{"compound": "Ni2GeO4", "space_group": "Fd-3m, #227", "system": "at a pressure of 5 GPa", "method": "r2SCAN", "magnetic moment [Bohr magnetons per atom]": 0.57}
{"compound": "CrCo5Cu2", "space_group": "I4/mmm, #139", "method": "BEEF-vdW", "remark": "doubtful", "magnetic moment [Bohr magnetons per atom]": 0.57}
{"compound": "Ta2WVTe8", "space_group": "P3m1, #156", "system": "(0001) plane strained biaxially by +0.8%", "method": "r²SCAN+rVV10", "remark": "doubtful: the cells may be in different spin or electronic states, so their differences needn't come from the stated change", "magnetic moment [Bohr magnetons per atom]": 0.21}
{"compound": "ZrVSi", "space_group": "P-62m", "method": "optB86b-vdW+SOC", "magnetic moment [Bohr magnetons per atom]": 0.21}
{"compound": "Co5Mn2", "space_group": "C2/m, #12", "system": "with the lattice vectors of Co5Pd2", "method": "r2SCAN", "magnetic moment [Bohr magnetons per atom]": 2.32}
{"compound": "Pt6Mn5Fe", "space_group": "C2/m, #12", "system": "with the lattice vectors of Ni6Mn5Fe", "method": "PBEsol", "remark": "doubtful", "magnetic moment [Bohr magnetons per atom]": 0.11}
{"compound": "Hf2SnV2S10", "space_group": "P-3m1, #164", "method": "PBEsol", "magnetic moment [Bohr magnetons per atom]": 0.14}
{"compound": "MnFe2Sn", "space_group": "P4/mmm", "method": "HSE06", "magnetic moment [Bohr magnetons per atom]": 1.09, "measured": "MnFe2Sn (P63/mmc): saturation moment per atom 1.468 μB (polycrystal, 10 K)"}
{"compound": "Tm2O2Se", "space_group": "P-3m1, #164", "system": "with the lattice vectors of Tm2O2S", "method": "PBEsol+SOC", "magnetic moment [Bohr magnetons per atom]": 0.69}
{"compound": "Sr2FeTaO6", "space_group": "P4/mmm, #123", "system": "(001) plane strained biaxially by +3%", "method": "HSE06", "magnetic moment [Bohr magnetons per atom]": 0.50}
{"compound": "TiWAl10", "space_group": "P312, #149", "system": "(0001) plane strained biaxially by +1.5%", "method": "rVV10", "remark": "doubtful", "magnetic moment [Bohr magnetons per atom]": 0.00}
{"compound": "SnReS4", "space_group": "C2/m, #12", "method": "HISS", "magnetic moment [Bohr magnetons per atom]": 0.50}
{"compound": "Cr2TiNbN4", "space_group": "P2/m, #10", "system": "all spins aligned parallel", "method": "BEEF-vdW", "magnetic moment [Bohr magnetons per atom]": 0.44}
{"compound": "RuInO4", "space_group": "P21/c, #14", "system": "(001) plane strained biaxially by +1.5%", "method": "HSE06", "magnetic moment [Bohr magnetons per atom]": 0.50}
{"compound": "SrMnAl6", "space_group": "P4/mmm, #123", "method": "PBEsol+SOC", "magnetic moment [Bohr magnetons per atom]": 0.32}
{"compound": "TiTaCr2N4", "space_group": "Pmm2, #25", "system": "at a pressure of 4.5 GPa", "method": "PBEsol", "magnetic moment [Bohr magnetons per atom]": 0.44}
{"compound": "Co2Cu2Ni", "space_group": "P-1, #2", "system": "P-1 site ordering, fraction of unlike pairs = 61%", "method": "r2SCAN", "magnetic moment [Bohr magnetons per atom]": 0.89}
{"compound": "BaVI4", "space_group": "P2/m, #10", "system": "all spins aligned parallel", "method": "r²SCAN+D3(BJ)", "magnetic moment [Bohr magnetons per atom]": 0.50}
{"compound": "Co6AgRu2Al6", "space_group": "Fmmm, #69", "method": "N12", "magnetic moment [Bohr magnetons per atom]": 0.45}
{"compound": "NiPd2Co", "space_group": "I4/mmm, #139", "method": "HSE06", "magnetic moment [Bohr magnetons per atom]": 0.92}
{"compound": "Mn4FeAl2O", "space_group": "P-3m1, #164", "method": "GAM", "magnetic moment [Bohr magnetons per atom]": 2.30}
{"compound": "AlB2-type PuB2", "system": "uniaxial strain ε = +3% along [0001]", "method": "v2-sregTM", "remark": "not the ground state", "magnetic moment [Bohr magnetons per atom]": 1.27}
{"compound": "MnNi6Ga", "space_group": "P4/mmm, #123", "method": "LAK", "magnetic moment [Bohr magnetons per atom]": 0.87}
{"compound": "CaFe2BiO6", "space_group": "R3", "system": "spins ferromagnetic", "method": "MS-B86bl", "magnetic moment [Bohr magnetons per atom]": 0.83}